DFT results

B2 NiGa(221) slab, ISPIN = 1; DFT (LDA); surface energy per unit area 1.62 J m⁻²
RbSnO(AsO4) (Pna21), (201) surface; DFT (r2SCAN); surface energy per unit area 0.90 J m⁻²
thallous sulfide (P31m); r2SCAN+rVV10; G-modulus 11 GPa; Young's modulus of elasticity 28 GPa
Li4CrO5 (C2/c); hybrid DFT (HSE06); computed smallest direct gap 2.62 eV
CeCo2Ge2 (I4/mmm); DFT (r2SCAN); G-modulus 65 GPa; Young's modulus of elasticity 163 GPa
In4GeS3 (I4/mmm); DFT (r2SCAN); theoretical density 5.89 g cm⁻³; E_hull (compound itself excluded from the hull) 102 meV per atom; cohesive energy 3.22 eV/atom; DOS at EF 0.24 per eV per atom
AlB2-type ThAl2; DFT (r2SCAN); V/N 23.4 Å³ per atom [measured: volume 23.13 Å³/atom (diffraction)]
cubic double perovskite Sr2AlSbO6; r2SCAN+rVV10; V/N 11.7 Å³ per atom
Sc7Pt2Te2 (Imm2); r2SCAN+rVV10 (remark: the magnetic order is undecided); maximum atomic magnetic moment μ_max 0.12 Bohr magnetons; saturation magnetization 0.03 T; absolute value of the spin polarization at EF 7 %
LaPd4Sb2 (P4_2/mnm); DFT (r2SCAN); total magnetic moment per atom 0.00 μB/atom
CdGeN2 (Pna21); DFT (r2SCAN); total magnetic moment per atom 0.00 μB/atom
Nb2VO6 (P4_2/mnm); DFT (r2SCAN); theoretical density 5.37 g cm⁻³; E_hull (compound itself excluded from the hull) -14 meV per atom; cohesive energy 6.67 eV/atom
Pt5Cu6 (P1); DFT (r2SCAN); bulk modulus K 208 GPa
strontium tellurate (P2_1/c); r2SCAN+rVV10; V/N 15.0 Å³ per atom [measured: SrTeO4 (Pbcn): volume 15.40 Å³/atom (295 K, diffraction)]
Tl3SbO4 (P63); DD-r2SCANH with spin-orbit coupling; DD-r2SCANH minimum direct gap minus fundamental gap 0.27 eV
BiTiNbO6(001) slab (Pna2_1); DFT (r2SCAN); surface energy per unit area 0.74 J m⁻²
silicon ditelluride (Fdd2); r2SCAN+rVV10; total magnetic moment per atom 0.00 μB/atom
BaHgGeTe4 (Ama2); r2SCAN+rVV10; theoretical density 5.99 g cm⁻³; E_hull (compound itself excluded from the hull) 20 meV per atom; cohesive energy 3.12 eV/atom
LaIn3I6 (P21/c), (31-1) surface; r2SCAN+rVV10 (remark: perhaps lowered by a distortion); surface energy per unit area 0.22 J m⁻²
Mo5As4(110) slab (I4/m); PET-MAD, on structures that it relaxed and DFT didn't (remark: on (110), with the saddle 0.05 eV below the gas); H2 dissociation barrier starting from the gas-phase molecule, with energies and relaxed structures from a machine-learned interatomic potential 0.00 eV
ScRuGa2 (P21/m); DFT (r2SCAN); bulk modulus K 127 GPa
GST124 (R-3m); HSE06+D3; total magnetic moment per atom 0.00 μB/atom
barium magnesium fluoride (Cmc2_1); r2SCAN+U, scaled to measurement; Mn²⁺ luminescence energy from r2SCAN+U 2.04 eV
Ga3(NO2)4(NO3)16As (I-4); HSE06+D3; ΔEf -0.34 eV/atom
Hg2CdTe2Se (Cmc2_1), H_i; a hydrogen-like model (on r2SCAN+rVV10's band mass) (remark: a hydrogen-like estimate); depth of the deepest CTL from the closest band edge 0.00 eV; donor transition level below the conduction band minimum 0.00 eV
Ruddlesden–Popper Ca3Mn2O7 (Cmc2_1); DFT (r2SCAN); G-modulus 86 GPa; Young's modulus of elasticity 221 GPa
zirconium tritelluride (P2_1/m); r2SCAN+D4; G-modulus 17 GPa; Young's modulus of elasticity 42 GPa
CaCd15Se16 (Im-3m); B3LYP; ΔEf -0.68 eV/atom
Ba3CdNb2O9 (P-3m1); DFT (r2SCAN); V/N 14.6 Å³ per atom
NdGaTe2(010) slab (Pmc2_1); r2SCAN+rVV10; surface energy per unit area 0.55 J m⁻²
Ti2NiRhSb2 (R3m); r2SCAN+rVV10; ΔEf -0.72 eV/atom
Sc5Cu2Sb (I4/mcm); DFT (r2SCAN); G-modulus 29 GPa; Young's modulus of elasticity 78 GPa